TaCr8 (I4/mmm) (+2.25% shear strain between [100] and [001]) was studied in v2-sregTM, where its computed band gap equals 0.00 eV.
Cs₂PtIClBr₂ (Pm, no. 6) was studied in HSE, where its computed band gap equals 2.92 eV.
C₁₂H₈N₂O₄ (P1̄, no. 2) was studied in PBEsol+D3(BJ), where its computed band gap equals 2.09 eV.
Zn₂InSb₂ (P3̄m1, no. 164) was studied in rMS-RPBEl, where its computed band gap equals 0.00 eV.
lacunar spinel V₄GaS₈ (F4̄3m, no. 216) (+0.75% biaxial strain in the (001) plane) was studied in LAK, where its computed band gap equals 0.00 eV. As measured, unstrained V4GaS8 (cubic lacunar spinel, F-43m) has a band gap of 0.26 eV (single crystal, 300 K, infrared reflectivity).
RuNiPtIn (F4̄3m, no. 216) was studied in HSE, where its computed band gap equals 0.00 eV.
C28H30O2S2 (P-1) (at 2 GPa) was studied in LDA, where its computed band gap equals 0.42 eV.
Within evGW0@r2SCAN, Sn₃SiS₄Se₄ (P2/m, no. 10) is found to have a computed band gap of 1.62 eV.
MnPdNi₄ (F4̄3m, no. 216) (spins up-up-down-down) was studied in HISS, where its computed band gap equals 0.00 eV.
Within HSE, SrCaInN (Cmcm, no. 63) is found to have a computed band gap of 0.00 eV.
Within SCAN, SnSe (R3̄m, no. 166) (remark: doubtful: the gap is so narrow that the bands may be crossed or inverted) is found to have a computed band gap of 0.13 eV. In the lab, SnSe (orthorhombic layered, Pnma) shows a band gap of 0.98 eV (80 K, optical absorption).
Within HISS, Zr₂AuNiCu₂In₂ (P4̄m2, no. 115) is found to have a computed band gap of 0.00 eV.
Within HSE, C₆H₈Cl₂N₂Pd (P2/c, no. 13) (+2% biaxial strain in the (010) plane) is found to have a computed band gap of 2.96 eV.
Within r²SCAN, Ta₅WRu₄ (P4/mmm, no. 123) is found to have a computed band gap of 0.00 eV.
Within vdW-DF-C09, Ba2HfGeO6 (P4/mmm) is found to have a computed band gap of 2.41 eV.
Within r²SCAN, YSc₄AlN₆ (P3m1, no. 156) is found to have a computed band gap of 0.48 eV.